Computed values

## InGa$_{3}$TeSe$_{3}$ in P3m1, no. 156, P = 6 GPa
LDA results
volume: 22.8 Å³ per atom

## VPt$_{2}$Si$_{3}$ in Pmc2$_{1}$, no. 26, +2.4% (001) biaxial strain
PBEsol results
volume: 14.6 Å³ per atom

## V$_{2}$WTi$_{2}$C$_{5}$ in R$\bar{3}$m, no. 166
MACE-MPA-0 (machine-learned potential) results
volume: 9.7 Å³ per atom

## InGaAl₂P₄ in Pm
PET-MAD-S 1.6 (machine-learned potential) results
volume: 21.7 Å³ per atom

## Sc2GaAlO6 in R3
PBE results
volume: 10.6 Å³ per atom

## Al2SbP in P-6m2
LDA results
volume: 24.2 Å³ per atom

## Ga$_{2}$AlP$_{2}$Sb in Imm2, no. 44
PBE results
volume: 23.7 Å³ per atom

## Ge$_{3}$P$_{4}$ in P31c, no. 159
PET-MAD-S 1.6 (machine-learned potential) results
volume: 22.0 Å³ per atom

## ordered Mg$_{0.5}$Zn$_{0.5}$O in P3m1, no. 156, +2% (0001) biaxial strain
LDA results
volume: 11.8 Å³ per atom

## rock-salt HfN in Fm-3m
PBE results
volume: 11.8 Å³ per atom
lab value: volume 11.53 Å³/atom (diffraction)

## Li3AsO4 in I4/mmm
PBE results
volume: 8.9 Å³ per atom

## YScP$_{2}$ in P4/mmm, no. 123
PBEsol results
volume: 20.2 Å³ per atom

## GaAlAs2 in P3m1, -1.6% biaxial strain in the (0001) plane
PBEsol results
volume: 22.4 Å³ per atom

## BaAl$_{2}$TiO$_{6}$ in P2$_{1}$/m, no. 11
PBEsol results
volume: 13.4 Å³ per atom

## ordered CdS$_{0.4}$Se$_{0.6}$ in C2/m, no. 12
PBEsol results
volume: 21.3 Å³ per atom

## L10 PtPd
MACE-MPA-0 (machine-learned potential) results
volume: 15.4 Å³ per atom